{"compound": "ZrCo5NiGe6", "space_group": "Cmm2", "system": "+1% biaxial strain in the (010) plane", "method": "r²SCAN", "maximum distance from Ge to its first-shell neighbors [Å]": 2.666, "(010) out-of-plane strain [%]": -0.770}
{"compound": "NbCo3", "space_group": "#139", "system": "at 3 GPa", "method": "GGA-PBEsol", "V/N [A^3/atom]": 11.6}
{"compound": "Ge4S3Te", "space_group": "Amm2", "method": "r²SCAN", "formation enthalpy [eV per atom]": -0.10}
{"compound": "RuCo", "space_group": "#51", "method": "DFT-LDA", "average DOS within approximately ±0.2 eV of the Fermi level [states/eV per atom]": 1.407, "average band velocity magnitude at EF [10⁵ m/s]": 2.720, "spin polarisation of the electronic states near the Fermi level [%]": 10.57, "largest local magnetic moment (spin contribution) [μ_B]": 0.511}
{"compound": "LaAgSe", "space_group": "P4/nmm", "method": "PET-MAD-S 1.6 (machine-learned potential)", "Hill-averaged shear modulus GH [GPa]": 8.27, "polycrystalline Young's modulus (Hill) [GPa]": 22.96, "elastic stiffness constant C11 [GPa]": 47.00, "elastic stiffness constant C12 [GPa]": 33.43, "elastic stiffness constant C13 [GPa]": 20.63, "elastic stiffness constant C33 [GPa]": 62.14}
{"compound": "LaRh2Ga2", "space_group": "P4/nmm", "method": "PET-OMat-S (machine-learned potential)", "formation enthalpy [eV per atom]": -0.81}
{"compound": "Ti2ZnGa3", "space_group": "#65", "system": "-1% uniaxial strain along [100]", "method": "DFT-LDA", "average DOS within approximately ±0.2 eV of the Fermi level [states/eV per atom]": 0.457}
{"compound": "PtCu6", "space_group": "#148", "method": "HSE", "remark": "without LO-TO splitting", "highest phonon wavenumber at q = 0 (without LO–TO splitting) [cm⁻¹]": 215}
{"compound": "PbZrO3", "space_group": "#167", "method": "HSE", "theoretical minimum direct band gap [eV]": 3.796}
{"compound": "ScZn5", "space_group": "#191", "method": "MACE-MPA-0 (machine-learned potential)", "bulk modulus B0 [GPa]": 80}
{"compound": "MoRu6Co", "space_group": "#35", "system": "-1.6% uniaxial strain along [010]", "method": "GGA-PBEsol", "average DOS within approximately ±0.2 eV of the Fermi level [states/eV per atom]": 0.923, "strain energy [meV per atom]": 5.873, "applied uniaxial stress (σ > 0 for tension) [GPa]": -8.819}
{"compound": "Ba6SnO8", "space_group": "Fm-3m", "method": "rigid-ion Morse (force field)", "remark": "without LO-TO splitting", "highest phonon wavenumber at q = 0 (without LO–TO splitting) [cm⁻¹]": 582}
{"compound": "Cs2SiF6", "space_group": "Fm-3m", "method": "evGW@r2SCAN", "theoretical bandgap energy [eV]": 12.36}
{"compound": "orthorhombic NaBF4", "method": "GGA-PBEsol", "theoretical bandgap energy [eV]": 7.97}
{"compound": "Ta2Co2AlAs", "space_group": "#40", "method": "GGA-PBEsol", "remark": "doubtful", "electron band mass [m0]": 2.09}
{"compound": "MnCoGe", "space_group": "#107", "method": "GGA-PBEsol", "elastic stiffness constant C12 [GPa]": 112.3, "elastic stiffness constant C13 [GPa]": 167.8, "elastic stiffness constant C33 [GPa]": 234.1, "elastic stiffness constant C44 [GPa]": 94.77, "largest local magnetic moment (spin contribution) [μ_B]": 2.103, "VRH Poisson's ratio": 0.338, "experiment": "MnCoGe (hexagonal Ni2In-type, P63/mmc): ordered moment = 2.4 μB (for Mn, NMR)"}